{"compound": "monoclinic ordered Ta0.5Nb0.5OBr2I", "space_group": "No. 8", "system": "+1.6% uniaxial strain along [001], other dimensions held", "method": "r2SCAN+D3(BJ)", "nearest-neighbor distance averaged over all atoms [Å]": 2.329, "shortest Br–X distance (X in the first shell) [Å]": 2.436, "d_max from Br to its first coordination shell [Å]": 2.446}
{"compound": "orthorhombic ordered Mg0.8Zn0.2O", "space_group": "No. 71", "system": "at 8 GPa", "method": "B3LYP", "calculated minimum direct band gap [eV]": 6.277}
{"compound": "tetragonal LiBrF4", "space_group": "No. 82", "method": "r2SCAN", "hole effective mass (harmonic mean over directions) [m_e]": 4.389, "arithmetic mean of the Voigt and Reuss shear moduli [GPa]": 4.95, "E_VRH [GPa]": 13.21, "C11 [GPa]": 34.45, "C12 [GPa]": -0.26}
{"compound": "TiAgAu", "space_group": "I4mm", "method": "BEEF-vdW", "volume per atom [A^3/atom]": 17.6}
{"compound": "InAl2GaAs2Sb2", "space_group": "Pm", "method": "MS0", "calculated minimum direct band gap [eV]": 0.381}
{"compound": "tetragonal ordered W0.5Mo0.5Si2", "space_group": "No. 123", "method": "rMS-RPBEl", "DOS near E_F (about ±0.4 eV) [states/eV per atom]": 0.114}
{"compound": "rhombohedral MgCaO2", "space_group": "No. 166", "system": "-2.4% biaxial strain in the (0001) plane", "method": "r2SCAN", "out-of-plane strain ε_⊥ for the (0001) orientation [%]": 1.120}
{"compound": "rhombohedral cesium lead bromide (CsPbBr3)", "space_group": "No. 167", "system": "-3% biaxial strain in the (0001) plane", "method": "LDA", "volume per atom [A^3/atom]": 37.1, "experimental value": "unstrained CsPbBr3 (Pnma): volume 39.83 Å³/atom (diffraction)"}
{"compound": "rhombohedral Hf2PtSe6", "space_group": "No. 148", "system": "on the lattice of Hf2ZrSe6", "method": "LDA", "calculated minimum direct band gap [eV]": 0.912}
{"compound": "orthorhombic ordered In0.5Al0.5As0.25Sb0.75", "space_group": "No. 25", "method": "TM", "calculated bandgap [eV]": 0.61}
{"compound": "Cu2O", "space_group": "Pn-3m", "system": "+1% biaxial strain in the (110) plane", "method": "PBE0", "calculated minimum direct band gap [eV]": 2.784, "experimental value": "unstrained Cu2O (Pn-3m): band gap 2.17 eV (300 K, direct)"}
{"compound": "tetragonal ordered TiRhSb0.5As0.5", "space_group": "No. 115", "method": "HSE06", "remark": "doubtful", "electron band mass [m_e]": 0.63}
{"compound": "monoclinic ZnIn2S2Se2", "space_group": "No. 5", "method": "r2SCAN", "volume per atom [A^3/atom]": 25.9}
{"compound": "Rb2Pt", "space_group": "Fm-3m", "method": "HSE06", "density [g/cm^3]": 4.787, "nearest-neighbor distance averaged over all atoms [Å]": 3.455, "unit-cell parameter a [Å]": 7.978, "average distance from the Rb site to its 4 nearest neighbors [Å]": 3.455}
{"compound": "Pd3PtGe4", "space_group": "Pm", "method": "rSCAN", "DOS near E_F (about ±0.4 eV) [states/eV per atom]": 0.267}
{"compound": "monoclinic BaRa3Pd2O6", "space_group": "No. 5", "method": "PET-MAD-S 1.6 (machine-learned potential)", "remark": "doubtful: the cell and its end members may not have kept one structure", "formation energy referenced to the Immm phases of Ra2PdO3 and Ba2PdO3 [meV atom⁻¹]": -14.95}
{"compound": "CaLaInSn", "space_group": "F-43m", "method": "BEEF-vdW", "DOS near E_F (about ±0.2 eV) [states/eV per atom]": 0.672, "avg. Fermi velocity v_F [10⁵ m/s]": 5.807, "arithmetic mean of the Voigt and Reuss shear moduli [GPa]": 16.81, "E_VRH [GPa]": 44.22, "C11 [GPa]": 48.65, "C12 [GPa]": 35.47}
{"compound": "tetragonal Hf2NiAu", "space_group": "No. 99", "method": "r2SCAN", "calculated bandgap [eV]": 0.00}
{"compound": "rhombohedral ordered Ge0.875Si0.125", "space_group": "No. 160", "method": "r2SCAN", "remark": "without LO-TO splitting", "ω_max(Γ) [cm⁻¹]": 398}
{"compound": "monoclinic ordered Mg0.5Zn0.5Se", "space_group": "No. 8", "method": "HSE06", "calculated bandgap [eV]": 2.91}
{"compound": "tetragonal Ga4AsBi3", "space_group": "No. 121", "method": "r2SCAN-L", "volume per atom [A^3/atom]": 29.9}
{"compound": "monoclinic ZnAl2Se3S", "space_group": "No. 8", "method": "r2SCAN+D3(BJ)", "remark": "doubtful", "hole effective mass (harmonic mean over directions) [m_e]": 0.703}
{"compound": "HfTe2", "space_group": "P63mc", "system": "at 1.5 GPa", "method": "rVV10", "DOS near E_F (about ±0.2 eV) [states/eV per atom]": 0.299}
{"compound": "monoclinic V2W", "space_group": "No. 12", "method": "MACE-MPA-0 (machine-learned potential)", "volume per atom [A^3/atom]": 14.6}